Calculated properties

Formula; Space group; Case; experimental value; Theory; Remark; ω_max(Γ) [cm-1]
ScKTe2; P-421m; -; -; AM05; without LO-TO splitting; 268
SnHg3Se2Te2; Fmm2; -; -; DFT (PBEsol); without LO-TO splitting; 137
marshite (CuI); -; -; highest zone-centre phonon = 126 cm⁻¹ (300 K, inelastic neutron scattering); hybrid DFT (HSE06); without LO-TO splitting; 122
RbZnP; P-6m2; -; -; DFT (PBEsol); without LO-TO splitting; 321
Cu2SiO4; I-42d; +0.8% biaxial strain in the (001) plane; -; DFT (PBEsol); "doubtful; without LO-TO splitting"; 846
tetragonal HgCuZr₂; No. 123; -; -; DFT (r2SCAN); without LO-TO splitting; 162
WTiS2Se2; P-6m2; -; -; BEEF-vdW; without LO-TO splitting; 398
cubic MgCaCs₂F₆; No. 225; -; -; PET-MAD-S 1.6 (machine-learned potential); without LO-TO splitting; 426
Au2ZnSiS2Te2; C2; -; -; PET-OMat-S (machine-learned potential); without LO-TO splitting; 508
tetragonal In₃Nb; No. 139; -; -; hybrid DFT (HSE06); without LO-TO splitting; 181
R-Nb₂O₅; -; ε = -3% along [001], all other strain components zero; unstrained Nb2O5 (N, C2/m): highest zone-centre phonon = 995 cm⁻¹ (298 K); PET-OMat-S (machine-learned potential); without LO-TO splitting; 801
orthorhombic Pb₃HgS₂Se₂; No. 25; -; -; DFT (r2SCAN); without LO-TO splitting; 196